Task: estimate the PBE result for In$_8$P$_5$As$_3$ in Pm (remark: doubtful: the gap is so narrow that the bands may be crossed or inverted).
Answer: calculated minimum direct band gap 0.066 eV

Q: What does PET-MAD-S 1.6 (machine-learned potential) give for WSnAl$_2$O$_8$ in Cm?
A: The Voigt–Reuss–Hill shear modulus is 71.42 GPa, the Young's modulus (Voigt–Reuss–Hill average) is 188.3 GPa, the Poisson's ratio (Hill) is 0.318, the v$_L$ (polycrystal) is 6.873 km s⁻¹, the S-wave velocity of the polycrystalline material is 3.548 km s⁻¹ and the Debye temperature from elastic wave velocities is 519.2 K.

Task: estimate the PBE result for GaAl in P4/mmm.
Answer: lowest optical-branch frequency at the BZ center (negative for an imaginary mode) 124.7 cm^-1

Task: estimate the PBEsol result for PdAu3 in P-6m2.
Answer: DOS within ~0.2 eV of E$_F$ 0.414 states/eV per atom, average v$_F$ 8.134 10⁵ m/s, Voigt–Reuss–Hill shear modulus 36.92 GPa, Young's modulus (Voigt–Reuss–Hill average) 103.7 GPa, elastic stiffness coefficient c$_{11}$ 251.9 GPa and elastic stiffness coefficient c$_{12}$ 172.7 GPa

Task: estimate the PBE+D3(BJ) result for ReMo$_3$S$_7$Se in P3m1 ((0001)-plane biaxial strain: +1%).
Answer: cell volume per atom 18 Å³/atom

Task: estimate the PBE result for NbHf$_2$FeO$_8$ in Cmm2 (remark: doubtful).
Answer: m$_h$* (harmonic average over directions) 1.743 mₑ

Task: estimate the PET-OMat-S (machine-learned potential) result for AlGa$_2$P$_3$ in P3m1 (-1.2% [1$\bar{1}$00] uniaxial strain).
Answer: strain energy per atom 1.217 meV per atom and uniaxial stress (tension positive) -1.537 GPa

Q: What does PBE give for Ga$_2$InN$_3$ in Cm (-3% [010] uniaxial strain)?
A: The calculated minimum direct band gap is 0.591 eV.

Task: estimate the TPSS result for AgBSi in P6$_3$/mmc (remark: doubtful: it includes the strain energy of another functional's geometry).
Answer: formation energy per atom 0.4 eV/atom

Task: estimate the PBE result for Ta$_3$Ti$_3$C$_4$Si$_2$ in P3m1 ((0001)-plane biaxial strain: +1.6%).
Answer: a 3.178 Å, unit-cell edge length c 17.54 Å, density ρ 8.558 g cm⁻³, average nearest-neighbor distance ⟨d$_{NN}$⟩ 2.255 Å, shortest Ta nearest-neighbour distance 2.180 Å and longest Ta bond length in the first coordination shell 2.254 Å

Task: estimate the PBE result for YLaO$_3$ in P3m1.
Answer: cell volume per atom 15 Å³/atom

Task: estimate the PBE+D3(BJ) result for Al$_3$BN$_4$ in Cmc2$_1$.
Answer: m$_h$* (harmonic average over directions) 0.694 mₑ

Q: What does GFN1-xTB (tight binding) give for zinc-blende InP in F$\bar{4}$3m?
A: The incompressibility is 68 GPa.
Experiment gives it a bulk modulus of 71 GPa (from measured elastic constants).

Q: What does PET-MAD-S 1.6 (machine-learned potential) give for NbTa$_3$C$_4$ in I4/mmm?
A: The cell volume per atom is 11 Å³/atom.

Q: What does PBEsol give for PtNiGeSi in P4mm?
A: The DOS within ~0.2 eV of E$_F$ is 0.271 states/eV per atom and the average v$_F$ is 6.037 10⁵ m/s.

Task: estimate the PBEsol result for Nb$_3$LaSrLiO$_9$ in P3m1.
Answer: DOS within ~0.4 eV of E$_F$ 0.257 states/eV per atom

Task: estimate the PBEsol result for AlRu$_2$Mn in I4/mmm ((001)-plane biaxial strain: -3%).
Answer: DOS within ~0.4 eV of E$_F$ 0.486 states/eV per atom, largest on-site spin moment 2.352 μ_B, strain energy per atom 31.38 meV per atom and ⟨σ$_∥$⟩ (tension positive) -12.88 GPa

Q: What does TPSS give for AlB3N2Sb2 in Cm?
A: The DOS within ~0.2 eV of E$_F$ is 0.212 states/eV per atom.

Q: What does PBEsol give for GeSi$_3$O$_8$ in P3?
A: The cell volume per atom is 16 Å³/atom.

Q: What does PBE give for SnK$_4$O$_4$ in P$\bar{1}$?
A: The formation energy per atom is -1.5 eV/atom.

Q: What does PW91 give for a two-dimensional (2D) nanosheet of W$_2$SSe$_3$ (+2% in-plane uniaxial strain perpendicular to the shortest lattice vector)?
A: The calculated band-gap energy is 1.5 eV.

Q: What does r2SCAN give for NiPtSi$_2$ in P2$_1$/m (Pm-type order, 50% pairs of dissimilar atoms) (remark: doubtful: it includes the strain energy of another functional's geometry)?
A: The relative energy vs. Pmc21 ordering is -7.376 meV per atom.

Q: What does r2SCAN give for Pb$_2$SiC in Cm?
A: The average first-shell bond length around the Pb site is 2.978 Å.

Q: What does PET-MAD-S 1.6+D3(BJ) (machine-learned potential) give for 8H-SiC (+0.8% [1$\bar{1}$00] uniaxial strain)?
A: The cell volume per atom is 10 Å³/atom.
In experiments on unstrained SiC (8-layer polytype, P63mc), the volume is 10.34 Å³/atom (diffraction).

Task: estimate the rigid-ion Morse (force field) result for Li8SnO6 in R-3.
Answer: cell volume per atom 9 Å³/atom
As measured, Li8SnO6 (R-3) has a volume of 8.77 Å³/atom (diffraction).

Task: estimate the SevenNet-0 (machine-learned potential) result for Al$_2$GaAsSb$_2$ in P3m1 ((0001)-plane biaxial strain: -2.25%).
Answer: cell volume per atom 27 Å³/atom

Task: estimate the LDA result for Pt$_7$TiSi$_5$Ge$_3$ in Pm (+2.25% [100] uniaxial strain).
Answer: cell volume per atom 15 Å³/atom

Q: What does LDA give for Sc3AlN in Pm-3m?
A: The formation energy per atom is -1.3 eV/atom.

Q: What does PBE give for NiAs-type PbPt (remark: without LO-TO splitting)?
A: The highest-frequency Γ mode without LO–TO splitting is 152 cm^-1.

Q: What does r2SCAN give for AlTi in P$\bar{6}$m2 ((11$\bar{2}$0)-plane biaxial strain: -1.6%)?
A: The DOS within ~0.2 eV of E$_F$ is 1.138 states/eV per atom, the average v$_F$ is 3.188 10⁵ m/s, the strain energy per atom is 3.288 meV per atom and the ⟨σ$_∥$⟩ (tension positive) is -1.732 GPa.

Task: estimate the rVV10 result for Cu$_3$PS$_4$ in Pm ((001)-plane biaxial strain: +0.8%).
Answer: DOS within ~0.2 eV of E$_F$ 0.412 states/eV per atom

Q: What does PBE give for a sheet of WS2 (+0.75% uniaxial strain in its plane, at right angles to a shortest lattice vector)?
A: The strain energy per atom is 0.692 meV per atom and the 2D uniaxial stress σ (positive in tension) is 1.039 N/m.